First-principles data

[r²SCAN+rVV10 with HSE06 band edges] cubic SrTiO3(110)/cubic LaAlO3(110) interface: VBO (SrTiO3 relative to LaAlO3) = 0.0297 eV, CBO (SrTiO3 relative to LaAlO3) = -1.50 eV [observed: the interface of SrTiO3 with LaAlO3: valence band offset 0.15 eV (LaAlO3's edge is the higher)]
[r²SCAN+rVV10 with HSE06 band edges] I41/amd WB(001) on Ia-3 La2O3(110) (remark: this method failed a lab check: a barrier's change between two metals on one substrate): Schottky barrier to the conduction band = 1.85 eV, Schottky barrier to the valence band = 3.06 eV
[r²SCAN+rVV10 with HSE06 band edges] Ta2Se–monolayer MoSi2N4 interface (remark: this method failed a lab check: a barrier's change between two contacts, against spectra): Schottky barrier to the conduction band = 0.254 eV, Schottky barrier to the valence band = 2.12 eV
[r²SCAN+rVV10] P4/mmm Ca3BN3(110) on Pnma SrCaSn(001): ideal work of separation = 1.21 J/m^2, smallest cross-interface atomic separation = 2.46 Å, interface dipole = -0.878 eV
[r²SCAN] SnNiCoMn in P4/nmm, No. 129: largest atom-resolved magnetic moment = 3.66 μB, spontaneous magnetization = 1.15 T, absolute DOS spin polarization at EF = 15 %, ferromagnetic stabilization energy relative to the lowest competing magnetic order = 56 meV per magnetic atom [observed: SnNiCoMn (F-43m): saturation moment per atom 1.2 μB (5 K, magnetisation isotherm to 50 kOe)]
[r²SCAN+rVV10] hexagonal V2AlC(0001)/CrSi2-type TaGe2(0001) interface: ideal work of separation = 5.58 J/m^2, smallest cross-interface atomic separation = 2.59 Å, ΔΦ (V2AlC relative to TaGe2) = 0.417 eV
[r²SCAN+rVV10 with HSE06 band edges] P42/mnm GeO2(100) on Pnma SnS(100): VBO (GeO2 relative to SnS) = -3.55 eV, CBO (GeO2 relative to SnS) = -1.03 eV
[r²SCAN] Al4FeCa in Pmma, No. 51: mass per unit volume = 3.17 g/cc, energy relative to competing phases = 49 meV per atom, cohesive energy = 3.78 eV/atom, DOS at the Fermi level = 0.30 per eV per atom
[r²SCAN+rVV10] orthorhombic Ni2Si(001)/hexagonal WN(0001) interface: ideal work of separation = 5.53 J/m^2, smallest cross-interface atomic separation = 2.43 Å, ΔΦ (Ni2Si relative to WN) = -0.658 eV
[r²SCAN+rVV10] TaN(10-10) (P-62m)/B35 CoSn(0001) interface: smallest cross-interface atomic separation = 1.86 Å
[r²SCAN] K-doped Cu: stacking-fault energy slope = -5.59 mJ/m² per at.%, stacking fault energy at zero solute concentration = 51.1 mJ/m², volume change per dissolved impurity atom = 16.7 Å^3
[r²SCAN+rVV10] tetragonal NbRu(101)/tetragonal PbF4(001) interface: smallest cross-interface atomic separation = 1.98 Å, interface dipole = -3.84 eV
[r²SCAN+rVV10] hexagonal InGaO3(0001)/orthorhombic ScAlN2(100) [wurtzite (11-20)] interface: ideal work of separation = 2.74 J/m^2, smallest cross-interface atomic separation = 1.72 Å, interface dipole = -0.365 eV
[r²SCAN with HSE06 band edges] Nb3Sc on top of a-Al2O3 (remark: a learned potential made the glass; doubtful): Schottky barrier to the valence band = 4.72 eV
[r²SCAN+rVV10] hexagonal Mg(10-11)/hexagonal Ru2B3(10-10) interface: ideal work of separation = 2.97 J/m^2, smallest cross-interface atomic separation = 2.34 Å, ΔΦ (Mg relative to Ru2B3) = -1.24 eV
[r²SCAN+rVV10] face-centered cubic Ag(100)/cubic BaSnO3(100) interface (remark: this method failed a lab check: work of separation): ideal work of separation = 1.37 J/m^2